Computed values

With HSE06@PBE, we obtain for the (11-20) surface plane of AlBN$_{2}$ (R3m, no. 160) (film 7.1 angstroms in thickness) a calculated VBM–CBM gap of 3.40 eV. With PBEsol, we obtain for a substitutional Ni impurity at the Co site in fluorite-type CoSi$_{2}$ (Fm-3m, no. 225) (1 out of 8) a density of electronic states g(E) within roughly 0.4 eV on either side of the Fermi level of 0.321 states/eV per atom. Calculations on ordered Ge$_{0.75}$Si$_{0.25}$O$_{2}$ (C2/m, no. 12) with PBEsol yield a formation enthalpy of -2.03 eV/atom. Calculations on the (100) surface plane of bct Sn (I4/mmm, no. 139) (film 9.9 angstroms in thickness) with PBE yield a density of electronic states g(E) within roughly 0.4 eV on either side of the Fermi level of 0.562 states/eV per atom. Calculations on BaSrSnTiO$_{6}$ (F-43m, no. 216) with mBJ yield an effective mass of electrons of 0.47 m0. Calculations on the (11-20) surface plane of Mg$_{2}$CdZnO$_{4}$ (P3m1, no. 156) (film 8.3 angstroms in thickness) with PBEsol yield a calculated VBM–CBM gap of 1.61 eV. Experimentally, Cs6OCl4 (R-3c) has a volume of 38.18 Å³/atom (diffraction). Calculations on Cs$_{6}$OCl$_{4}$ (R-3c, no. 167) with PBEsol yield an atomic volume of 37.3 Å^3/atom. Calculations on PdPtCu6 (Fm-3m) with PET-OMat-S (machine-learned potential) yield a G$_{H}$ of 58.35 GPa, an E$_{Hill}$ of 156.4 GPa, a highest Γ-point phonon frequency of the simulation cell of 244.4 1/cm and an energy relative to the composition-weighted average of PtCu$_{3}$ and PdCu$_{3}$ in their Pm-3m forms of -5.435 meV/atom. Calculations on the (100) surface plane of BaAl$_{2}$Te$_{4}$ (I422, no. 97) (film 12.7 angstroms in thickness) with HSE06 yield a calculated VBM–CBM gap of 2.56 eV. With PET-OMAD-S (machine-learned potential), we obtain for a substitutional Sn impurity at the Ga site (site 2 of 2) in Ga$_{2}$AlP$_{3}$ (P3m1, no. 156) (1 out of 8) a substitutional energy of 0.88 eV. With PBEsol, we obtain for the (110) surface plane of Ti$_{3}$Sn$_{2}$Sb$_{2}$ (C2/m, no. 12) (film 8.0 angstroms in thickness) a workfunction of 4.10 eV. With r2SCAN, we obtain for the (010) surface of MoGeSi (Fdd2) (6.6 Å film) an avg. NN distance r$_{NN}$ of 2.520 Å, a distance between the top and bottom atomic planes of the slab of 4.696 Å and a shortest interatomic contact of 2.452 Å. With PET-MAD-S 1.6 (machine-learned potential), we obtain for the (100) surface plane of NaLiAsPN$_{4}$ (I-4, no. 82) (film 9.9 angstroms in thickness) a surface formation energy of 1.87 J m⁻². Calculations on a sheet of NbO2 (P63/mmc) (3 layers) with PBE yield a workfunction of 7.48 eV. With LDA, we obtain for NaAgGa$_{2}$Br$_{8}$ (Amm2, no. 38) (remark: doubtful: the cell isn't fully relaxed) an effective mass of electrons of 0.41 m0. With PBE, we obtain for the (010) surface plane of BaSrCuO$_{3}$ (Imm2, no. 44) (film 8.0 angstroms in thickness) a calculated VBM–CBM gap of 0.70 eV. With LDA, we obtain for CsKSnCl6 (F-43m) (remark: doubtful: it includes the strain energy of another functional's geometry) a formation enthalpy of -1.66 eV/atom. Calculations on TiTaRu$_{2}$ (P4/mmm, no. 123) with r2SCAN (remark: doubtful) yield a density of electronic states g(E) within roughly 0.4 eV on either side of the Fermi level of 0.663 states/eV per atom. Calculations on LuGa2AlO6 (R3) with PBEsol yield a calculated largest energy gap near the Fermi level of 3.440 eV and a calculated energy gap between occupied and unoccupied states of 3.440 eV. With PBEsol, we obtain for Sn$_{2}$PbO$_{4}$ (P4$_{2}$/mbc, no. 135) (remark: doubtful: the gap is so narrow that the bands may be inverted) an effective mass of electrons of 0.23 m0. With PBEsol, we obtain for AlIn$_{2}$GaO$_{6}$ (R3, no. 146) a calculated density of 6.439 g/cm^3, an avg. NN distance r$_{NN}$ of 1.977 Å, a lattice constant a of 5.236 Å, a lattice constant c of 13.76 Å, a mean nearest-neighbour (NN) distance of indium for a coordination number of 6 of 2.182 Å and a mean nearest-neighbour (NN) distance of aluminum for a coordination number of 6 of 1.949 Å. With PET-OMat-S (machine-learned potential), we obtain for a substitutional B impurity at the C site (site 2 of 4) in NbSi$_{3}$C$_{4}$ (P3m1, no. 156) (1 out of 16) a substitutional energy of 1.23 eV. Calculations on the (11-20) surface plane of GeBiTe$_{2}$ (R-3m, no. 166) (film 8.3 angstroms in thickness) with BLYP yield a workfunction of 3.82 eV. When ZnAl2Se4 (I-4) is measured, the band gap is 3.5 eV (single crystal, 298 K). Calculations on defect chalcopyrite ZnAl$_{2}$Se$_{4}$ with PBEsol yield a calculated largest energy gap near the Fermi level of 2.394 eV and a calculated energy gap between occupied and unoccupied states of 2.394 eV.